Sr3AlO in Pm-3m by DFT-LDA → compression modulus 48 GPa
Au3Zn in P4/mmm by DFT-LDA → cell volume per atom 15.5 Å3/atom; vs observed: Au3Zn (Cmce): volume = 16.26 Å³/atom (diffraction)
Ti4SnN2O in P-6m2 by PET-OMat-S (machine-learned potential) → elastic tensor component C44 105.1 GPa, Voigt-Reuss-Hill Poisson ratio ν_VRH 0.275, longitudinal acoustic velocity (polycrystalline average) 7.076 km s⁻¹, speed of sound (shear waves, polycrystal) 3.942 km s⁻¹, θD^el 568.7 K
HgPtTaLi in #216, cell parameters taken from LiTaPtZn by HSE06 hybrid DFT → theoretical energy gap 1.54 eV
ZrSc2CuO in #123 by MACE-MPA-0 (machine-learned potential) (remark: without LO-TO splitting) → ω_max(Γ) 433 1/cm
Ga2AlMo3Sb3 in #42, -0.8% biaxial strain parallel to (100) by r2SCAN meta-GGA → lowest Γ-point phonon frequency excluding acoustic modes (imaginary reported as negative) 108.8 1/cm
AlIrOsTi in #216 by HLE17 (remark: doubtful: the gap is so narrow that the bands may be inverted) → mh* (harmonic average over directions) 0.162 m_0
TiSeTe in #164 by BEEF-vdW (remark: without LO-TO splitting) → ω_max(Γ) 281 1/cm
AlGa2As2P in #8 by optPBE-vdW → mh* (harmonic average over directions) 0.177 m_0, energy relative to the composition-weighted average of Ga2AlP3 and Ga2AlAs3 in their Cmc21 forms 7.825 meV atom⁻¹
Hf2SeS3 in #164 by rVV10 → mean phonon thermal conductivity κph at a temperature of 300 K 6.957 W m-1 K-1, phonon thermal conductivity perpendicular to the c-axis at room temperature 9.105 W m-1 K-1, c-axis component of the lattice thermal conductivity tensor at room temperature 2.662 W m-1 K-1, directionally averaged lattice thermal conductivity at room temperature without isotope scattering 6.991 W m-1 K-1
RuNb2Ti2 in #166 by rev-vdW-DF2 → cell volume per atom 16.4 Å3/atom
NaCd2GaSe2S2 in Fmm2 by r2SCAN meta-GGA → effective mass of electrons 0.18 m_0